First-principles data

According to HSE06 hybrid DFT, Li3SbS4 (I-42m, no. 121) has a calculated widest gap near the Fermi level of 3.400 eV and a calculated gap between filled and empty levels of 3.400 eV.
At the HSE06 hybrid DFT level, AlGa5P4As2 (Cm, no. 8) shows a calculated widest gap near the Fermi level of 2.133 eV and a calculated gap between filled and empty levels of 2.133 eV.
At the HSE06 hybrid DFT level, Si on the O site in rock-salt SrO (1 in 16) shows a calculated widest gap near the Fermi level of 1.238 eV, a calculated gap between filled and empty levels of 0.000 eV, a net spin moment of the cell of 2 μB and a largest spin moment on one atom of 0.509 μB. As measured, undoped SrO (NaCl type, Fm-3m) has a band gap of 6.0 eV (approximate).
At the DFT (PBEsol) level, Rb2PdI2Br4 (I4/mmm) shows a calculated widest gap near the Fermi level of 0.230 eV and a calculated gap between filled and empty levels of 0.230 eV.
According to HSE06 hybrid DFT, Pt on the Cd site in orthorhombic SnCd2O4 (1 in 8) has a calculated widest gap near the Fermi level of 1.520 eV and a calculated gap between filled and empty levels of 1.520 eV.
According to DD-r2SCANH, a neutral vacancy on the P sublattice (8-fold site) in MgBa2P2 (Cmc21, no. 36) (30-atom cell) has a calculated widest gap near the Fermi level of 0.629 eV, a net spin moment of the cell of 1 μB and a largest spin moment on one atom of 0.045 μB.
According to HSE06 hybrid DFT, a neutral Zn-on-Co antisite in ZnCo2O4 (Fd-3m) (28-atom cell) has a calculated widest gap near the Fermi level of 2.331 eV, a calculated gap between filled and empty levels of 0.000 eV, a net spin moment of the cell of 1 μB and a largest spin moment on one atom of 0.140 μB. In experiments on ZnCo2O4 (Fd-3m), the optical gap is 2.26 eV (film, optical transmission).
According to HSE06 hybrid DFT, a neutral vacancy on the I sublattice (next to 3 K, 2 Na and 1 Tl) in TlNaK2I4 (P2/m, no. 10) (32-atom cell) has a calculated widest gap near the Fermi level of 2.835 eV, a calculated gap between filled and empty levels of 0.797 eV, a net spin moment of the cell of 1 μB and a largest spin moment on one atom of 0.117 μB.
At the r2SCAN meta-GGA level, a neutral Al interstitial in Zn3Al2O6 (R3m) (44-atom cell) shows a calculated widest gap near the Fermi level of 1.373 eV and a calculated gap between filled and empty levels of 0.114 eV.
At the HSE06+D3(BJ) level, As on the Se site (site 3 of 4) in Ga7InSe4S4 (Pm, no. 6) (1 in 8) shows a calculated widest gap near the Fermi level of 1.606 eV and a calculated gap between filled and empty levels of 0.000 eV.
According to HSE06 hybrid DFT, GaK4Br5 (I4, no. 79) has a calculated widest gap near the Fermi level of 4.332 eV and a calculated gap between filled and empty levels of 4.332 eV.
At the HSE06 hybrid DFT level, a neutral Cd-on-Pb antisite defect (site 1 of 3) in CdPb3SSe3 (P1, no. 1) (32-atom cell) shows a calculated widest gap near the Fermi level of 1.432 eV and a calculated gap between filled and empty levels of 1.432 eV.
At the r2SCAN+rVV10 level, Cr2Si2O7 (C2/m, no. 12) (remark: not the ground state) shows a calculated widest gap near the Fermi level of 2.177 eV and a calculated gap between filled and empty levels of 2.177 eV.
According to evGW@r2SCAN, Al2GaInP4 (Pmm2, no. 25) has a calculated widest gap near the Fermi level of 2.124 eV and a calculated gap between filled and empty levels of 2.124 eV.
According to HSE06 hybrid DFT, Ge on the P site (next to 2 Cu and 2 Si) in CuSi2P3 (Cm, no. 8) (1 in 15) has a calculated widest gap near the Fermi level of 0.509 eV and a calculated gap between filled and empty levels of 0.000 eV.
According to HSE06+D3(BJ), Y on the Te site (3-fold site) in β-As2Te3 (1 in 21) has a calculated widest gap near the Fermi level of 0.653 eV and a calculated gap between filled and empty levels of 0.000 eV. As measured, undoped As2Te3 (monoclinic, C2/m) has a band gap of 1.0 eV (0 K).